First-principles data

Within r2SCAN, hexagonal WSi2 (P6_222) (+1% isotropic strain within the (11-20) plane) (remark: without LO-TO splitting) is found to have a highest zone-center phonon of 411 cm⁻¹. In experiments on WSi2 (I4/mmm), the highest zone-centre phonon is 450 cm⁻¹ (film, Raman scattering).
Within PBEsol, SrBiSbO6 (P312) (at 15 GPa) (remark: without LO-TO splitting) is found to have a highest zone-center phonon of 696 cm⁻¹.
Within PBE+D3(BJ), CdI2-type HfSe2 (applied [11-20]–[0001] shear of +2.25%) (remark: without LO-TO splitting) is found to have a highest zone-center phonon of 219 cm⁻¹.
Ga4PN3 (P-43m) (10 GPa) was studied in SevenNet-l3i5+D3(BJ) (machine-learned potential) (remark: without LO-TO splitting), where its highest zone-center phonon equals 600 cm⁻¹.
Within PET-MAD-S 1.6 (machine-learned potential), an ultrathin sheet of SnPbO2 (strained +4% along both in-plane axes) (remark: without LO-TO splitting) is found to have a highest zone-center phonon of 461 cm⁻¹.
Within PET-OMat-S+D3(BJ) (machine-learned potential), CaZn2S2Se (P3m1) (remark: without LO-TO splitting) is found to have a highest zone-center phonon of 352 cm⁻¹.
TlCl (Cmcm) (+1% isotropic strain within the (100) plane) was studied in PBEsol (remark: without LO-TO splitting), where its highest zone-center phonon equals 105 cm⁻¹.
Within PBE, AlGaP2 (P-4m2) (-2.25% uniaxial strain along [110], other dimensions held) (remark: without LO-TO splitting) is found to have a highest zone-center phonon of 436 cm⁻¹.
CuNaClBr (R3m) was studied in PBE (remark: without LO-TO splitting), where its highest zone-center phonon equals 178 cm⁻¹.
Within PBEsol, stannite ZnCu2GeTe4 (+3% uniaxial deformation along [001]) (remark: without LO-TO splitting) is found to have a highest zone-center phonon of 219 cm⁻¹.
Within r2SCAN, an ultrathin sheet of ZrPI (remark: without LO-TO splitting) is found to have a highest zone-center phonon of 314 cm⁻¹.
Within PET-OMat-S (machine-learned potential), Nd2Au2GaBi (P-6m2) (remark: without LO-TO splitting) is found to have a highest zone-center phonon of 157 cm⁻¹.
Within SevenNet-0 (machine-learned potential), ZrEuC4 (C2/m) (remark: doubtful: it relaxed to a cell whose proportions differ from the given one's by over 8%; without LO-TO splitting) is found to have a highest zone-center phonon of 1637 cm⁻¹.
PbHgSe2 (R3m) was studied in PBE+D3(BJ) (remark: without LO-TO splitting), where its highest zone-center phonon equals 169 cm⁻¹.
FeMgCaH6 (F-43m) (-1.5% isotropic strain within the (110) plane) was studied in SevenNet-0 (machine-learned potential) (remark: without LO-TO splitting), where its highest zone-center phonon equals 2011 cm⁻¹.
Within PET-OMat-S (machine-learned potential), Ti2AlKO6 (P4/mmm) (remark: without LO-TO splitting) is found to have a highest zone-center phonon of 899 cm⁻¹.
Fe4Li4PAs3 (Amm2) was studied in MACE-MPA-0 (machine-learned potential) (remark: without LO-TO splitting), where its highest zone-center phonon equals 343 cm⁻¹.
Within MACE-MPA-0 (machine-learned potential), V3WO8 (C2/m) (remark: without LO-TO splitting) is found to have a highest zone-center phonon of 730 cm⁻¹.
Zr2W3N5 (R-3m) was studied in MACE-MPA-0 (machine-learned potential) (remark: without LO-TO splitting), where its highest zone-center phonon equals 519 cm⁻¹.
Within PET-OMat-S+D3(BJ) (machine-learned potential), Se (P3_121) (remark: without LO-TO splitting) is found to have a highest zone-center phonon of 208 cm⁻¹. In the lab, it shows a highest zone-centre phonon of 237 cm⁻¹ (trigonal selenium, single crystal, A1, Raman).
CdZnSe2 (P63mc) (-3% biaxial strain in the (0001) plane) was studied in PET-OMat-S (machine-learned potential) (remark: without LO-TO splitting), where its highest zone-center phonon equals 230 cm⁻¹.
B2AsSb (P3m1) was studied in PBE (remark: without LO-TO splitting), where its highest zone-center phonon equals 651 cm⁻¹.
In4ScAlN6 (P3m1) was studied in PET-OMat-S (machine-learned potential) (remark: without LO-TO splitting), where its highest zone-center phonon equals 715 cm⁻¹.
Within LAK, wurtzite InN (P6_3mc) (-2.25% isotropic strain within the (0001) plane) (remark: without LO-TO splitting) is found to have a highest zone-center phonon of 589 cm⁻¹. When InN (F-43m) is measured, the highest zone-centre phonon is 457 cm⁻¹ (film, Raman scattering).